At the rVV10 level, PbZnTe2 (space group R3m, no. 160) (under biaxial strain of +1% in the (0001) plane) shows a V/N of 36 Å3/atom.

At the DFT (r2SCAN) level, Mg2PtSn (space group Cmc2_1, no. 36) shows a V/N of 20 Å3/atom.

At the SCAN level, Ga3AlPAs3 (space group Pmm2, no. 25) (uniaxially strained by -1.5% along [100]) shows a V/N of 22 Å3/atom.

At the DFT (PBEsol) level, MgAg2TeSe4 (space group Imma) (+1% biaxial strain in the (010) plane) shows a V/N of 22 Å3/atom.

According to MACE-MPA-0 (machine-learned potential), CdSiN2 (space group R-3m, no. 166) has a V/N of 16 Å3/atom.

At the DFT (PBEsol) level, Ba3ZnAlSn2 (space group Imm2, no. 44) shows a V/N of 34 Å3/atom.

According to optB88-vdW, CsKSe (space group P4/nmm, no. 129) has a V/N of 39 Å3/atom.

At the DFT-LDA level, W2Co3Ag3 (space group Amm2, no. 38) (at p = 7.5 GPa) shows a V/N of 13 Å3/atom.

Measurements on TlPS3 (Immm) find a volume of 24.65 Å³/atom (diffraction). According to PET-OMat-S (machine-learned potential), TlPS3 (space group Immm, no. 71) has a V/N of 28 Å3/atom.

At the r2SCAN+rVV10 level, C10H8I2N2Ni (space group C2/c, no. 15) shows a V/N of 12 Å3/atom.

At the DFT (PBEsol) level, CaSn2Bi2 (space group R-3m, no. 166) shows a V/N of 31 Å3/atom.

At the DFT (PBEsol) level, LuPt2Ni (space group P4/mmm) shows a V/N of 15 Å3/atom.